monoclinic ScVSiGe [Pm], 1 + 1 superlattice by WC -> mean density of states in a window of roughly ±0.4 eV centred on EF 0.598 states/eV per atom
tetragonal Ti2AgCu [P4mm] by PW91 -> calculated electronic band gap 0.00 eV
orthorhombic SnSSe [I212121] by LDA -> CBM effective mass 0.35 mₑ
ZrHfO4 [Cmmm] by PBE (remark: doubtful) -> CBM effective mass 0.89 mₑ
Mn2NiCuBiSb [Pmm2], 1 + 1 superlattice by SevenNet-0 (machine-learned potential) -> bulk modulus K 88 GPa
lead(II) iodide (PbI2), nanosheet by PBE+D3(BJ) -> calculated electronic band gap 2.57 eV
WSeTe, nanosheet by rev-vdW-DF2 (remark: doubtful) -> electron affinity (EA) 4.07 eV
orthorhombic MnCoPt2Pd2Ni2 [Pmmm], 1 + 1 superlattice by PBEsol -> average distance between Co and its 12 nearest neighbours 2.627 Å
hexagonal Ti2Sn [P63/mmc] by MACE-MPA-0 (machine-learned potential) -> volume 18.2 A^3/atom; vs experimental value: volume = 17.81 Å³/atom (diffraction)
rhombohedral Ca3La3Pb2 [R-3m], 1 + 1 superlattice by PBE -> calculated electronic band gap 0.00 eV
orthorhombic In2AlGaN2As2 [Pmm2], 1 + 1 superlattice by PBE -> average distance between Al and its 2 nearest neighbours 1.969 Å
Ta2W2CN [P2/m] by revPBE (remark: doubtful: it includes the strain energy of another functional's geometry) -> formation energy per atom -0.34 eV per atom
orthorhombic W2SiGe [Pmm2] by PW91 -> mean density of states in a window of roughly ±0.4 eV centred on EF 0.366 states/eV per atom
monoclinic TaWMo2As2P2 [Pm], 1 + 1 superlattice by PBE -> volume 15.8 A^3/atom
tetragonal Pr2TaSbTe2 [P-4m2], 1 + 1 superlattice by PET-OMat-S (machine-learned potential) (remark: doubtful: it relaxed to a cell whose proportions differ from the given one's by over 8%) -> VRH shear modulus G 23.60 GPa, aggregate Young's modulus Y (VRH) 62.36 GPa, highest Γ-point phonon frequency of the simulation cell 142.4 1/cm, ν_VRH 0.321, longitudinal wave speed cL in a polycrystal 3.382 km/s, transverse sound velocity vt of the polycrystalline aggregate 1.735 km/s
orthorhombic ZnCdTi2C2Se2 [Pmm2], 1 + 1 superlattice by LDA -> volume 17.7 A^3/atom
triclinic Sr2SeSO6 [P-1], 2 + 2 superlattice by r2SCAN -> volume 14.7 A^3/atom
orthorhombic NbWMo6 [Pmmm], 1 + 1 superlattice by PBE+SOC (remark: doubtful: it includes the strain energy of another functional's geometry) -> formation energy per atom -0.04 eV per atom
trigonal cadmium germanium nitride (CdGeN2) [P3m1] by PBE+D3(BJ) -> mean density of states in a window of roughly ±0.4 eV centred on EF 0.114 states/eV per atom
ZIS (ZnIn2S4), nanosheet, two layers, turned 180°, S over a deeper S by PBEsol -> calculated electronic band gap 0.00 eV
Cd2ZnS2Te [Imm2] by SevenNet-0 (machine-learned potential) -> formation energy per atom -0.58 eV per atom
BiSbSe3, nanosheet, two layers, parallel, Se over Se by PBE+D3(BJ) (remark: doubtful) -> valence band maximum below the vacuum level 5.49 eV
tetragonal SiGeC6 [P-4m2], 1 + 1 superlattice by r2SCAN -> formation energy per atom 0.63 eV per atom
GaCBr, nanosheet, two layers, parallel, Br over Br by r2SCAN+D3(BJ) (remark: doubtful) -> mean density of states in a window of roughly ±0.2 eV centred on EF 0.126 states/eV per atom